{"formula": "SrCa3Si8", "sg": "C222", "xc": "PBEsol", "formation energy [eV/atom]": -0.41}
{"formula": "CdHg₆Se₂Te₅", "sg": "R3m, rhombohedral", "xc": "MACE-MPA-0 (machine-learned potential)", "formation energy [eV/atom]": -0.23}
{"formula": "VS2", "sg": "P-3m1", "xc": "LDA", "remark": "doubtful: it includes the strain energy of another functional's geometry", "formation energy [eV/atom]": -1.07}
{"formula": "HfN", "sg": "P6₃/mmc, hexagonal", "expt.": "HfN (NaCl type, Fm-3m): formation enthalpy -369.4 kJ/mol", "xc": "PET-OMat-S (machine-learned potential)", "formation energy [eV/atom]": -1.77}
{"formula": "MoGeSi", "sg": "I4mm, tetragonal", "xc": "MACE-MPA-0 (machine-learned potential)", "formation energy [eV/atom]": -0.30}
{"formula": "TiNb2C3", "sg": "Immm", "xc": "SevenNet-0 (machine-learned potential)", "formation energy [eV/atom]": -0.68}
{"formula": "ordered Sn₀.₅Ge₀.₅Se₂", "sg": "C2/m, monoclinic", "case": "atomically thin sheet, 1-layer slab", "xc": "rVV10", "remark": "doubtful: it includes the strain energy of another functional's geometry", "formation energy [eV/atom]": -0.05}
{"formula": "Ta2O5", "sg": "Pbam", "expt.": "Ta2O5 (phase not stated): formation enthalpy -488.8 kcal/mol, or -3.028 eV/atom (298 K, combustion calorimetry)", "xc": "SevenNet-0+D3(BJ) (machine-learned potential)", "remark": "doubtful: it relaxed to a cell whose proportions differ from the given one's by over 8%", "formation energy [eV/atom]": -2.77}
{"formula": "La₂CdSnO₆", "sg": "P2₁/c, monoclinic", "xc": "PBEsol", "formation energy [eV/atom]": -2.48}
{"formula": "ordered Sn₀.₇₅Si₀.₂₅O₂", "sg": "P2/m, monoclinic", "xc": "rVV10", "remark": "doubtful: it includes the strain energy of another functional's geometry", "formation energy [eV/atom]": -1.98}
{"formula": "ordered Sn₀.₅Si₄.₅C", "sg": "P3, trigonal", "xc": "LDA", "remark": "doubtful: it includes the strain energy of another functional's geometry", "formation energy [eV/atom]": 0.12}
{"formula": "defect chalcopyrite ZnGa2Te4", "sg": "I-4", "xc": "r2SCAN", "formation energy [eV/atom]": -0.47}
{"formula": "In2GaAs3", "sg": "P3m1", "xc": "MACE-MPA-0 (machine-learned potential)", "formation energy [eV/atom]": -0.26}
{"formula": "Zr2Ag", "sg": "I4/mmm", "xc": "PBE", "remark": "doubtful: it includes the strain energy of another functional's geometry", "formation energy [eV/atom]": -0.09}
{"formula": "HfTiNbN₃", "sg": "Imm2, orthorhombic", "xc": "MACE-MPA-0 (machine-learned potential)", "formation energy [eV/atom]": -1.52}
{"formula": "Hg₃S₂Te", "sg": "P3m1, trigonal", "xc": "PBE+D3(BJ)", "remark": "doubtful: it includes the strain energy of another functional's geometry", "formation energy [eV/atom]": -0.12}
{"formula": "SrMn2P2", "sg": "P-3m1", "xc": "MACE-MPA-0 (machine-learned potential)", "formation energy [eV/atom]": -0.67}
{"formula": "GaTe", "sg": "I4/mcm", "expt.": "GaTe (C2/m): formation enthalpy -78.8 kJ/mol (298 K, calorimetry)", "xc": "optB86b-vdW", "remark": "doubtful: it includes the strain energy of another functional's geometry", "formation energy [eV/atom]": -0.23}
{"formula": "Rb8SnGeS8", "sg": "F-43m", "xc": "PBEsol", "formation energy [eV/atom]": -0.97}
{"formula": "ScV₄N₅", "sg": "P4/mmm, tetragonal", "xc": "PBE", "remark": "doubtful", "formation energy [eV/atom]": -0.55}
{"formula": "MnP-type PtSi", "expt.": "formation enthalpy -120 kJ/mol, or -0.62 eV/atom (298.15 K)", "xc": "BLYP", "remark": "doubtful: it includes the strain energy of another functional's geometry", "formation energy [eV/atom]": -0.40}
{"formula": "Si₃C", "sg": "R3m, rhombohedral", "xc": "PBEsol", "formation energy [eV/atom]": 0.26}
{"formula": "otavite (CdCO3)", "sg": "R-3c", "expt.": "formation enthalpy -750.6 kJ/mol", "xc": "PBE+D3(BJ)", "remark": "doubtful: it includes the strain energy of another functional's geometry", "formation energy [eV/atom]": -1.37}
{"formula": "Zn₅HgS₆", "sg": "Pm, monoclinic", "xc": "WC", "remark": "doubtful: it includes the strain energy of another functional's geometry", "formation energy [eV/atom]": -0.71}